DFT results

NaCu<sub>3</sub>ZrSe<sub>2</sub>S<sub>2</sub> [Cmm2, no. 35] was studied in DFT-r2SCAN, where its density equals 4.415 g cm⁻³, its average nearest-neighbor distance equals 2.432 Å, its lattice parameter along the a axis equals 7.926 Å, its lattice constant b equals 8.649 Å, its lattice constant c equals 5.782 Å and its ⟨d<sub>NN</sub>⟩ (Cu site, 4-fold coordination) equals 2.502 Å.
BaSrAg<sub>2</sub>BiSb [Imm2, no. 44] was studied in DFT-r2SCAN, where its density equals 6.864 g cm⁻³, its average nearest-neighbor distance equals 3.064 Å, its lattice parameter along the a axis equals 4.884 Å, its lattice constant b equals 18.07 Å, its lattice constant c equals 8.458 Å and its ⟨d<sub>NN</sub>⟩ (Bi site, 3-fold coordination) equals 2.820 Å.
Within DFT-HSE06, LiHfRhPb [F-43m, no. 216] is found to have a density of 12.13 g cm⁻³, an average nearest-neighbor distance of 2.804 Å, a lattice parameter along the a axis of 6.474 Å and a ⟨d<sub>NN</sub>⟩ (Hf site, 8-fold coordination) of 2.804 Å.
HfAl<sub>3</sub>C<sub>3</sub>Si [R3m, no. 160] was studied in DFT-r2SCAN, where its density equals 5.491 g cm⁻³, its average nearest-neighbor distance equals 2.190 Å, its lattice parameter along the a axis equals 3.160 Å, its lattice constant c equals 33.94 Å and its average Al-site bond length (first coordination sphere) equals 2.117 Å.
Cu2ZnSnSe4 [Pmn21] was studied in DFT-r2SCAN, where its density equals 5.626 g cm⁻³, its average nearest-neighbor distance equals 2.433 Å, its lattice parameter along the a axis equals 8.018 Å, its lattice constant b equals 6.960 Å, its lattice constant c equals 6.633 Å and its ⟨d<sub>NN</sub>⟩ (Sn site, 4-fold coordination) equals 2.582 Å. In the lab, Cu2ZnSnSe4 (tetragonal, I-4) shows a density of 5.68 g/cm³.
SO2 [P42/mbc] was studied in r²SCAN+D3(BJ), where its density equals 2.597 g cm⁻³, its average nearest-neighbor distance equals 1.516 Å, its lattice parameter along the a axis equals 8.275 Å, its lattice constant c equals 4.785 Å and its ⟨d<sub>NN</sub>⟩ (S site, 3-fold coordination) equals 1.591 Å. Measurements on SO2 (phase not stated) find a density of 1.928 g/cm³ (82 K).
Within DFT-HSE06, Bi2Pb2O7 [Fd-3m] is found to have a density of 9.795 g cm⁻³, an average nearest-neighbor distance of 2.207 Å, a lattice parameter along the a axis of 10.86 Å and a ⟨d<sub>NN</sub>⟩ (Pb site, 6-fold coordination) of 2.153 Å.
Within DFT-r2SCAN, Zr<sub>5</sub>Ni<sub>2</sub>Rh [P-4m2, no. 115] is found to have a density of 7.775 g cm⁻³, an average nearest-neighbor distance of 2.652 Å, a lattice parameter along the a axis of 5.296 Å, a lattice constant c of 5.150 Å and a ⟨d<sub>NN</sub>⟩ (Rh site, 2-fold coordination) of 2.575 Å.
Within DFT-r2SCAN, LuMn4Cu3O12 [Im-3] is found to have a density of 6.790 g cm⁻³, an average nearest-neighbor distance of 1.952 Å, a lattice parameter along the a axis of 7.245 Å and a ⟨d<sub>NN</sub>⟩ (Mn site, 6-fold coordination) of 1.919 Å. When it is measured, a = 7.241 Å (295 K, neutron or synchrotron X-ray diffraction).
Na<sub>2</sub>LiSbTe<sub>4</sub> [I-4, no. 82] was studied in DFT-PBEsol, where its density equals 4.348 g cm⁻³, its average nearest-neighbor distance equals 2.864 Å, its lattice parameter along the a axis equals 7.952 Å and its ⟨d<sub>NN</sub>⟩ (Te site, 2-fold coordination) equals 2.726 Å.
Zn<sub>5</sub>SeTe<sub>4</sub> [I-4m2, no. 119] was studied in DFT-r2SCAN, where its density equals 5.567 g cm⁻³, its average nearest-neighbor distance equals 2.597 Å, its lattice parameter along the a axis equals 4.268 Å, its lattice constant c equals 30.01 Å and its ⟨d<sub>NN</sub>⟩ (Zn site, 4-fold coordination) equals 2.610 Å.
Sc<sub>3</sub>N [R-3c, no. 167] was studied in DFT-r2SCAN, where its density equals 3.391 g cm⁻³, its average nearest-neighbor distance equals 2.252 Å, its lattice parameter along the a axis equals 5.668 Å, its lattice constant c equals 15.72 Å and its ⟨d<sub>NN</sub>⟩ (N site, 6-fold coordination) equals 2.252 Å.
Within DFT-PBEsol, Cu<sub>2</sub>NiSn [P4/nmm, no. 129] is found to have a density of 9.503 g cm⁻³, an average nearest-neighbor distance of 2.597 Å, a lattice parameter along the a axis of 3.868 Å, a lattice constant c of 7.113 Å and an average Cu-site bond length (first coordination sphere) of 2.708 Å.
Zr3Se [Cmcm] was studied in DFT-r2SCAN, where its density equals 7.032 g cm⁻³, its average nearest-neighbor distance equals 2.792 Å, its lattice parameter along the a axis equals 3.691 Å, its lattice constant b equals 10.32 Å, its lattice constant c equals 8.744 Å and its average Zr-site bond length (first coordination sphere) equals 3.093 Å.
Within DFT-r2SCAN, NbNi<sub>2</sub>CoAl<sub>2</sub> [Pmma, no. 51] is found to have a density of 7.204 g cm⁻³, an average nearest-neighbor distance of 2.449 Å, a lattice parameter along the a axis of 4.150 Å, a lattice constant b of 2.780 Å, a lattice constant c of 12.91 Å and a ⟨d<sub>NN</sub>⟩ (Ni site, 14-fold coordination) of 2.744 Å.
Within DFT-PBEsol, InScAl<sub>2</sub>N<sub>4</sub> [P3m1, no. 156] is found to have a density of 4.439 g cm⁻³, an average nearest-neighbor distance of 1.965 Å, a lattice parameter along the a axis of 3.309 Å, a lattice constant c of 10.64 Å and a ⟨d<sub>NN</sub>⟩ (Sc site, 4-fold coordination) of 2.049 Å.
Within DFT-r2SCAN, IrSb [P6<sub>3</sub>mc, no. 186] is found to have a density of 10.50 g cm⁻³, an average nearest-neighbor distance of 2.533 Å, a lattice parameter along the a axis of 3.919 Å, a lattice constant c of 7.467 Å and a minimum pair distance r<sub>min</sub> around Ir sites of 2.533 Å.
Within DFT-r2SCAN, In3Al2P3Sb2 [Imm2] is found to have a density of 4.534 g cm⁻³, an average nearest-neighbor distance of 2.552 Å, a lattice parameter along the a axis of 4.243 Å, a lattice constant b of 4.243 Å, a lattice constant c of 29.90 Å and a ⟨d<sub>NN</sub>⟩ (P site, 4-fold coordination) of 2.529 Å.
Within DFT-r2SCAN, Au3In2 [Fddd] is found to have a density of 12.76 g cm⁻³, an average nearest-neighbor distance of 2.790 Å, a lattice parameter along the a axis of 4.021 Å, a lattice constant b of 9.616 Å, a lattice constant c of 22.09 Å and a minimum pair distance r<sub>min</sub> around Au sites of 2.764 Å.
Li<sub>2</sub>HgSiS<sub>2</sub>Se<sub>2</sub> [Ama2, no. 40] was studied in DFT-HSE06, where its density equals 4.248 g cm⁻³, its average nearest-neighbor distance equals 2.314 Å, its lattice parameter along the a axis equals 8.187 Å, its lattice constant b equals 8.196 Å and its lattice constant c equals 10.83 Å.
Within DFT-r2SCAN, Pb<sub>2</sub>TeSe [P4/mmm, no. 123] is found to have a density of 8.791 g cm⁻³, an average nearest-neighbor distance of 3.365 Å, a lattice parameter along the a axis of 5.495 Å, a lattice constant c of 3.884 Å and a ⟨d<sub>NN</sub>⟩ (Pb site, 8-fold coordination) of 3.365 Å.
Within DFT-r2SCAN, LaCu<sub>2</sub>BiO<sub>2</sub>Te<sub>2</sub> [Cmm2, no. 35] (atomic ordering with Cmm2 symmetry) is found to have a density of 7.898 g cm⁻³, an average nearest-neighbor distance of 2.490 Å, a lattice parameter along the a axis of 5.802 Å, a lattice constant b of 17.44 Å and a lattice constant c of 9.504 Å.
Within DFT-r2SCAN, Cd<sub>2</sub>InSbO<sub>6</sub> [R3, no. 146] is found to have a density of 7.351 g cm⁻³, an average nearest-neighbor distance of 2.055 Å, a lattice parameter along the a axis of 5.561 Å and a ⟨d<sub>NN</sub>⟩ (Cd site, 6-fold coordination) of 2.371 Å. As measured, Cd2InSbO6 (rhombohedral Mg3TeO6 type, R-3) has a density of 7.01 g/cm³ (X-ray density).
Within DFT-PBEsol, Ce<sub>2</sub>AgAuSn<sub>2</sub> [P3m1, no. 156] is found to have a density of 9.482 g cm⁻³, an average nearest-neighbor distance of 2.902 Å, a lattice parameter along the a axis of 4.752 Å, a lattice constant c of 7.367 Å and a ⟨d<sub>NN</sub>⟩ (Sn site, 3-fold coordination) of 2.810 Å.